DFT results

At the DFT-r2SCAN level, BeAl2SnN4 (I-42m) shows a V/N of 10.7 A^3/atom.

According to DFT-r2SCAN, Pt$_2$RhSi (#63) has a V/N of 15.0 A^3/atom.

At the r2SCAN+rVV10 level, Ca$_3$PbS$_4$ (#214) shows a V/N of 23.8 A^3/atom.

According to DFT-r2SCAN, TaV$_3$Ru$_6$ (#11) has a V/N of 13.9 A^3/atom.

According to r2SCAN+D4, Ra$_5$Hg$_3$Sb (#65) (no spin) has a V/N of 42.4 A^3/atom.

At the r2SCAN+rVV10 level, Rb$_2$CuVTe$_4$ (#70) shows a V/N of 34.6 A^3/atom.

According to DFT-PBEsol, ZrSnO$_4$ (#18) has a V/N of 12.0 A^3/atom.

According to DFT-r2SCAN, LiMgTiTaO$_6$ (#146) has a V/N of 10.4 A^3/atom.

At the DFT-r2SCAN level, Fe$_2$Co$_2$BeAs$_2$ (#87) shows a V/N of 12.3 A^3/atom.

According to r2SCAN+rVV10, Tl2Ti4O9 (C2/m) has a V/N of 13.7 A^3/atom. In the lab, Tl2Ti4O9 (C2/m) shows a volume of 13.78 Å³/atom (diffraction).

At the r2SCAN+D4 level, Bi$_2$Se$_2$S (#166) shows a V/N of 28.3 A^3/atom.

At the DFT-r2SCAN level, Ti$_4$CuGa$_7$Al$_4$ (#71) shows a V/N of 15.0 A^3/atom.

At the r2SCAN+rVV10 level, Co$_5$Ge$_2$Bi (#194) shows a V/N of 13.4 A^3/atom.

According to DFT-r2SCAN, Ce3Ga5O12 (Ia-3d) has a V/N of 12.5 A^3/atom.

According to DFT-r2SCAN, Ca$_3$Al$_2$Hf$_2$SiO$_{12}$ (#142) has a V/N of 12.0 A^3/atom.

At the r2SCAN+rVV10 level, Ti$_3$Cu$_2$ZnGa$_6$ (#123) shows a V/N of 14.3 A^3/atom.

According to HSEsol, MgAg$_7$BeIn$_{23}$As$_{16}$Se$_{16}$ (#1) has a V/N of 27.1 A^3/atom.

According to DFT-r2SCAN, BiW$_2$S$_4$Cl$_3$ (#149) has a V/N of 24.7 A^3/atom.

At the r2SCAN+rVV10 level, Sr$_3$TaAs$_3$O (#62) shows a V/N of 27.6 A^3/atom. As measured, it has a volume of 27.70 Å³/atom (293 K, diffraction).

At the DFT-HSE06 level, Li$_2$CuSb (#216) shows a V/N of 15.8 A^3/atom.

At the DFT (LDA) level, beryllium aluminate (#227) shows a V/N of 7.9 A^3/atom. Experiment gives BeAl2O4 (Pnma) a volume of 8.14 Å³/atom (diffraction).

At the DFT-r2SCAN level, Ge$_3$SiO (#143) shows a V/N of 19.7 A^3/atom.

According to r2SCAN+rVV10, potassium tetracyanocuprate(I) (#161) has a V/N of 18.4 A^3/atom.

At the HSE06+D3 level, N$_2$H$_8$ThW$_6$S$_{20}$Br$_8$Cl$_6$ (#2) shows a V/N of 21.5 A^3/atom.